[PET-OMat-S (machine-learned potential)] LaCoH5 [Immm], at 6 GPa: volume = 8 Å³/atom
[SevenNet-l3i5 (machine-learned potential)] VSn [P6/mmm], biaxial ε∥ = -1%, (10-10) plane: volume = 20 Å³/atom
[MACE-MPA-0+D3(BJ) (machine-learned potential)] C6H4BrNO3 [P21/c], at 1 GPa: volume = 12 Å³/atom; vs measured: C6H4BrNO3 (P21/c) at ambient pressure: volume = 12.58 Å³/atom (293 K, diffraction)
[PBEsol] W2Co3NiSi6 [R3m]: density of states within about 0.4 eV of the Fermi level = 0.479 states/eV per atom
[PBEsol] Ti4AsSb2Bi [P2/m]: density of states within about 0.2 eV of the Fermi level = 0.661 states/eV per atom
[TM] RhSn2 [Cmce], +2% biaxial strain in the (010) plane, other dimensions held: density of states within about 0.4 eV of the Fermi level = 0.400 states/eV per atom
[PET-MAD-S 1.6 (machine-learned potential)] Hf2IrPtCu2Al2 [P4mm]: volume = 15 Å³/atom
[rVV10] NiTeMoO6 [P21212] (remark: not the ground state; without LO-TO splitting): top optical phonon = 921 cm-1
[HSE06] Cd3PbS2Te2 [Pm]: density = 5.680 g/cm³, mean distance to the nearest neighbour = 2.697 Å, lattice constant a = 7.401 Å, lattice constant b = 4.395 Å, lattice constant c = 8.384 Å, β of the conventional cell = 112.2 °
[LDA] Cu2ZnTiS2Se2 [Fmm2]: volume = 20 Å³/atom
[N12-SX] ordered NaIn0.5Ga0.5Se2 [I-4]: calculated band gap = 2.7 eV
[r²SCAN] Mn2FeAl3 [P4/mmm]: density of states within about 0.4 eV of the Fermi level = 0.602 states/eV per atom, spin polarisation near the Fermi level = -5.21 %, largest spin moment on one atom = 2.378 μB